First-principles data

Q: What does LDA give for 1T-SnS₂?
A: The relative total energy (P63mc phase taken as zero) is -2.33 meV per atom.

Q: What does PBEsol give for a sheet of AuBr?
A: The theoretical lowest direct band-gap energy E_dir is 1.935 eV.

When Ge (Fd-3m) is measured, the bulk modulus is 77.2 GPa.
Task: estimate the optB86b-vdW result for lonsdaleite Ge.
Answer: B0 61 GPa

Task: estimate the MACE-MPA-0 (machine-learned potential) result for In₇P₅As₂ (R3m, #160).
Answer: Hill shear modulus 25.94 GPa, E_Hill 68.57 GPa, elastic stiffness constant C11 105.3 GPa, elastic stiffness constant C12 46.80 GPa, elastic stiffness constant C13 39.79 GPa and elastic stiffness constant C33 112.9 GPa

Task: estimate the PBE result for Sc₂AlGaAs₄ (P4/mmm, #123).
Answer: D_calc 4.950 g/cm³, avg. NN distance rNN 2.689 Å, lattice constant a 3.814 Å, unit-cell edge length c 11.21 Å and mean As-site bond distance (CN = 6) 2.733 Å

Task: estimate the PBE0@PBE result for a freestanding sheet of ordered Sb₂Se₀.₅Te₂.₅ (strained +1% along both in-plane axes).
Answer: theoretical lowest direct band-gap energy E_dir 1.773 eV

Task: estimate the non-SCC DFTB (tight binding) result for high quartz (SiO₂) (+2% biaxial strain parallel to (10-10), zero out-of-plane strain).
Answer: strain energy 10.80 meV per atom and ⟨σ∥⟩ (tension positive) 6.423 GPa

Q: What does GLLB-SC give for BaSrHf2O6 (P4/mmm) (+2.4% uniaxial strain along [110]) (remark: doubtful)?
A: The directionally averaged hole effective mass (harmonic mean) is 1.500 m_e.

Q: What does PET-OMat-S (machine-learned potential) give for RuNiSi₄ (R-3m, #166)?
A: The elastic stiffness constant C44 is 36.80 GPa.

Q: What does PBE give for M'-YTaO₄?
A: The minimum first-shell coordination distance d_min of Y is 2.288 Å and the maximum distance from Y to its first-shell neighbors is 2.591 Å.

Measurements on AlGaO3 (alloy, R-3c) find a band gap of 6.45 eV (film, XPS energy-loss onset).
Task: estimate the PBE+D3(BJ) result for AlGaO₃ (R3c, #161) (biaxial ε∥ = +1%, (11-20) plane).
Answer: theoretical band-gap energy 3.83 eV

Task: estimate the PBE result for orthorhombic PtSi (under +4.5% shear between [001] and [100]).
Answer: avg. NN distance rNN 2.427 Å, minimum first-shell coordination distance d_min of Si 2.397 Å and maximum distance from Si to its first-shell neighbors 2.898 Å

Task: estimate the PBEsol result for Ag₂PdAl (P3m1, #156) (under 2.5 GPa) (remark: doubtful).
Answer: average Fermi velocity 8.625 10⁵ m/s

Task: estimate the PBE result for a freestanding sheet of SnSe₂.
Answer: lattice constant a 3.862 Å, avg. NN distance rNN 2.741 Å and vertical distance between the top and bottom atoms 3.189 Å

Task: estimate the SevenNet-l3i5 (machine-learned potential) result for ScAuO₂ (R-3m, #166) (under 10 GPa).
Answer: Hill shear modulus 30.36 GPa, E_Hill 85.91 GPa, elastic stiffness constant C11 203.5 GPa, elastic stiffness constant C12 105.5 GPa, elastic stiffness constant C13 153.5 GPa and elastic stiffness constant C33 407.5 GPa

Task: estimate the revTPSS result for WMo3 (P4/mmm) (+1.5% biaxial strain in the (001) plane).
Answer: theoretical band-gap energy 0.00 eV

Q: What does r2SCAN give for GdZnTl (P6₃/mmc, #194)?
A: The largest on-site spin moment is 7.270 μB.

In experiments on MoN (hexagonal), the density is 9.18 g/cm³ (theoretical density).
Task: estimate the PBE result for NiAs-type MoN (P63/mmc).
Answer: D_calc 8.997 g/cm³, avg. NN distance rNN 2.175 Å, lattice constant a 2.919 Å, unit-cell edge length c 5.502 Å and mean Mo-site bond distance (CN = 6) 2.175 Å

Q: What does MACE-MPA-0 (machine-learned potential) give for AgCuAl₄ (P4/mmm, #123)?
A: The elastic stiffness constant C44 is 27.06 GPa.

Task: estimate the r2SCAN result for ZrTa2Nb3N6 (C2/m) (at 12 GPa).
Answer: theoretical band-gap energy 0.00 eV

Task: estimate the LDA result for Zr4Fe6AlSb (P-3m1) (spins ferromagnetic).
Answer: magnetization M 0.59 μB/atom

Q: What does RPBE give for TlScS₂ (P6₃/mmc, #194) (biaxial ε∥ = +1%, (0001) plane)?
A: The theoretical lowest direct band-gap energy E_dir is 1.727 eV.

Task: estimate the PET-OMAD-S (machine-learned potential) result for WS₃ (P4/nmm, #129) (remark: doubtful: it relaxed to a cell whose proportions differ from the given one's by over 8%).
Answer: V/N 28.4 A^3/atom

Task: estimate the PBE result for TiVO₄ (Pmc2₁, #26) (biaxial ε∥ = -1%, (001) plane).
Answer: V/N 16.3 A^3/atom